{"compound": "YSc2O4", "space_group": "Cmcm", "method": "r2SCAN", "minimum over directions of the r2SCAN phonon-limited resistivity ρ at 300 K [μΩ cm]": 25.04, "r2SCAN electrical resistivity anisotropy ratio (max/min)": 7.27, "phonon-limited resistivity at 77 K from the Ziman formula (r2SCAN) [μΩ cm]": 4.23, "r2SCAN relative temperature coefficient of the electron-phonon resistivity, d(ln ρ)/dT, at 300 K [% per K]": 0.441, "Drude relaxation time at 300 K (r2SCAN) [fs]": 10.9, "r2SCAN plasma frequency [eV]": 2.85}
{"compound": "AlTb₃", "space_group": "P6₃/mmc", "method": "r2SCAN", "average volume per atom [Å³ per atom]": 27}
{"compound": "ordered Hg₀.₇₅Cd₀.₂₅Te", "space_group": "P-43m", "method": "r2SCAN+rVV10", "B_0 [GPa]": 43}
{"compound": "Al₃Co₂Mn₅V₂(1 0 0)", "space_group": "I4mm", "method": "r2SCAN", "specific surface energy [J m-2]": 2.1}
{"compound": "LaThSbS", "space_group": "R3m", "method": "r2SCAN", "average volume per atom [Å³ per atom]": 29}
{"compound": "Ag₃Cd₃Ga₁₁Te₂₀", "space_group": "R3", "method": "r2SCAN+rVV10", "ρ [g cm⁻³]": 5.94, "ΔE vs. competing phases [meV atom⁻¹]": 34, "cohesive energy [eV atom⁻¹]": 2.98}
{"compound": "Ti2TaN3", "space_group": "Immm", "method": "r2SCAN", "average volume per atom [Å³ per atom]": 10}
{"compound": "Cs₂Hg₃SiTe₆", "space_group": "C2/c", "method": "r2SCAN", "average volume per atom [Å³ per atom]": 40}
{"compound": "GeTc", "space_group": "P2₁3", "method": "r2SCAN", "shear modulus of elasticity [GPa]": 92, "elastic modulus [GPa]": 240}
{"compound": "Cr16O23", "space_group": "C2", "method": "HSE06, on the structure from r2SCAN+U, of the electrons alone, at long wavelengths", "refractive index from the HSE06 hybrid functional": 2.572, "HSE06-calculated refractive-index anisotropy Δn": 0.397}
{"compound": "B₆Hf₂Ti", "space_group": "P6/mmm", "system": "spin-orbit: if heavy", "method": "the Boltzmann equation for a metal (on r2SCAN's electron-phonon coupling, with PBEsol's spin-orbit correction)", "phonon contribution to the electrical resistivity at 300 K [μΩ cm]": 6.74, "minimum over directions of the phonon-limited resistivity ρ at 300 K (r2SCAN, with SOC correction if any) [μΩ cm]": 6.05, "ratio of worst-direction to best-direction resistivity in r2SCAN, after any SOC correction": 1.44, "electronic mean free path ℓ at T = 300 K from r²SCAN, with any spin–orbit coupling correction included [nm]": 38.2, "τ_Drude (300 K, r2SCAN, SOC-corrected where applicable) [fs]": 43.3, "electrical resistivity of a square nanowire 8 nm wide at 300 K (r2SCAN, with any SOC correction) [μΩ cm]": 28.4}
{"compound": "GeMg₄Pd₄Sb₃", "space_group": "P-43m", "method": "r2SCAN+rVV10, from the optical spectrum", "conduction-electron plasma energy [eV]": 4.87}
{"compound": "Pd₆YZr(1 1 1)", "space_group": "Fm-3m", "method": "r2SCAN", "specific surface energy [J m-2]": 1.7}
{"compound": "Ti2Fe3Co3", "space_group": "P-6m2", "method": "r2SCAN", "ρ [g cm⁻³]": 7.44, "ΔE vs. competing phases [meV atom⁻¹]": 252, "cohesive energy [eV atom⁻¹]": 4.71, "total density of states (TDOS) at E_F [per eV per atom]": 0.82}
{"compound": "P₂Si", "space_group": "Pnma", "method": "HSE06", "computed E_g (direct) [eV]": 1.05, "ρ [g cm⁻³]": 2.41, "ΔE vs. competing phases [meV atom⁻¹]": 50, "measured": "P2Si (orthorhombic layered, Pnma): smallest direct gap 2.26 eV (polarisation-resolved reflectance contrast)"}
{"compound": "F₂Gd₂O₄TeY₂", "space_group": "P2₁/c", "method": "Meep, on r2SCAN with the gap of HSE06", "WGP extinction ratio at 193 nm [dB]": 38.5, "193 nm transmittance as a wire-grid polarizer [%]": 29}